HISS+SOC gives KRhSe2 [R3m] a calculated Eg (direct) of 2.394 eV.
HSEsol gives zinc metatitanate [P-1] (+2% biaxial strain in the (001) plane, other dimensions held) a calculated Eg (direct) of 4.920 eV. Measurements on unstrained ZnTiO3 (R-3) find a band gap of 3.06 eV.
sX-LDA gives BaTiN2 [P4/nmm] (on the lattice of BaHfN2) a calculated Eg (direct) of 1.963 eV.
r²SCAN gives YGaN2 [P-4m2] (+1% uniaxial strain along [100], other dimensions held) a calculated Eg (direct) of 2.044 eV.
HISS predicts that SrTiF6 [R-3m] (-2.25% biaxial strain in the (0001) plane, other dimensions held) has a calculated Eg (direct) of 7.676 eV.
sX-LDA gives PtSSe [R-3m] (+1.8% shear strain between [1-100] and [0001]) (remark: doubtful: the gap is so narrow that the bands may be crossed or inverted) a calculated Eg (direct) of 0.911 eV.
HSE predicts that Cu2CdHfSe2Te2 [Fmm2] (+1% biaxial strain in the (001) plane, other dimensions held) has a calculated Eg (direct) of 1.692 eV.
r2SCANh predicts that Ba4Zr3PbO12 [Im-3m] has a calculated Eg (direct) of 3.828 eV.
GGA-PBEsol gives indium orthotantalate [Cmmm] a calculated Eg (direct) of 2.437 eV.
GW (G0W0@r2SCAN) gives Ga4AlP3As2 [Imm2] a calculated Eg (direct) of 1.917 eV.
r2SCAN0+SOC predicts that ZrSnSSe3 [Cm] has a calculated Eg (direct) of 2.529 eV.
Hartree-Fock predicts that YSbO4 [Cmmm] has a calculated Eg (direct) of 11.77 eV.
GW (G0W0@HSE06) predicts that Cu3AgCl4 [I-42m] (-1.6% biaxial strain in the (001) plane) has a calculated Eg (direct) of 2.425 eV.
HSE gives KNa3TiS4 [P-43m] a calculated Eg (direct) of 3.999 eV.
PBEsol0+SOC gives Mg2Zn2STe3 [Pmm2] (on the lattice of Mg2Cd2STe3) a calculated Eg (direct) of 2.338 eV.
GGA-PBEsol predicts that 2H-YCuO2 has a calculated Eg (direct) of 2.722 eV.
HSE predicts that Cu2ZnSnS2Te2 [Fmm2] has a calculated Eg (direct) of 0.543 eV.
HSE predicts that germanium [P43212] has a calculated Eg (direct) of 0.993 eV.
HSE predicts that Cs3RbAg2Bi2 [Pm] has a calculated Eg (direct) of 1.229 eV.
WC gives GaAl2PAs2 [I-4m2] a calculated Eg (direct) of 1.314 eV.
HSE gives bismuth tetratitanate [C2/m] (-2% biaxial strain in the (001) plane) a calculated Eg (direct) of 4.035 eV, a strain energy of 8.946 meV/atom and a mean biaxial stress (tension positive) of -5.971 GPa.
DD-RSH-CAM gives AgCuAl2Te4 [I-42m] a calculated Eg (direct) of 1.483 eV.
PBEsol0 predicts that CdHgZnTe3 [Pmm2] has a calculated Eg (direct) of 1.629 eV.
HSE predicts that strontium hafnium oxide [Cmcm] (+3% biaxial strain in the (001) plane, other dimensions held) has a calculated Eg (direct) of 4.767 eV. Experimentally, SrHfO3 (Pnma) has a band gap of 6.1 eV (film, spectroscopic ellipsometry).